Simulation summary

We ran GGA-PBEsol on rhombohedral CuK5Sb2 (R-3m) and found that its calculated band gap is 0.85 eV.

We ran optB86b-vdW on CrMoN2 (P-3m1) (remark: doubtful) and found that its density of states within about 0.2 eV of the Fermi level is 0.684 states/eV per atom and its mean Fermi velocity is 4.327 10⁵ m/s.

We ran r²SCAN on hexagonal Ag3Hf (P6_3/mmc) (constrained to the HfPd3 lattice) and found that its mean distance to the nearest neighbour is 2.808 Å and its mean distance from the Ag site to its 12 nearest neighbours is 2.815 Å.

We ran GGA-PBEsol on hexagonal GeO4Si (P6_3mc) and found that its calculated smallest direct gap is 3.975 eV.

When orthorhombic GeO4Zr (Pmn2_1) is calculated with r²SCAN, the longest distance from Zr to its first shell of neighbours is 2.143 Å.

When monoclinic AgCu3Ni2 (Pm) is calculated with r²SCAN+rVV10 (remark: doubtful: it includes the strain energy of another functional's geometry), the formation energy is 0.13 eV per atom.

We ran TPSS on rhombohedral CoRu (R-3m) (remark: not the ground state) and found that its calculated band gap is 0.00 eV.

We ran MACE-MPA-0 (machine-learned potential) on trigonal C7GeSi7Sn (P3m1) (under uniaxial strain of +1% in the [0001] direction) and found that its volume is 12.3 Å³ per atom.

When omega-Ti (at p = 8 GPa) is calculated with r²SCAN (remark: without LO-TO splitting), the highest zone-center phonon is 249 cm⁻¹.

When ScPb2SbO6 (Fm-3m) is calculated with GGA-PBEsol (remark: without LO-TO splitting), the highest zone-center phonon is 800 cm⁻¹.

In the lab, NaNbO3 (Pbcm) shows a smallest direct gap of 4.45 eV (295 K, spectroscopic ellipsometry). When ilmenite-type NaNbO3 (R-3) is calculated with LDA, the calculated smallest direct gap is 4.103 eV.

As measured, Ag (Fm-3m) has a longitudinal speed of sound of 3.71 km/s, a transverse speed of sound of 1.61 km/s (isotropic) and a Debye temperature of 227 K (from the heat capacity). When Ag is calculated with CHGNet 0.3.0 (machine-learned potential), the longitudinal speed of sound in a polycrystal is 3.109 km/s, the transverse speed of sound in a polycrystal is 1.300 km/s and the elastic Debye temperature is 167.2 K.

Experimentally, HfN (Fm-3m) has a density of 14.1 g/cm³. We ran GGA-PBE on WC-type HfN and found that its density is 13.30 g/cm³, its mean distance to the nearest neighbour is 2.301 Å, its lattice constant a is 3.093 Å, its lattice constant c is 2.901 Å and its mean distance from the Hf site to its 6 nearest neighbours is 2.301 Å.

When Ba2ZrTiO6 (Fm-3m) is calculated with BLYP, the volume is 14.5 Å³ per atom.

When hcp Ir ((0001) plane strained biaxially by -2%) is calculated with r²SCAN (remark: doubtful), the mean Fermi velocity is 5.848 10⁵ m/s.

We ran GGA-PBE on rock-salt CTi (under uniaxial strain of +2% in the [001] direction) and found that its lowest optical phonon at the zone centre (negative if imaginary) is 466.8 cm⁻¹.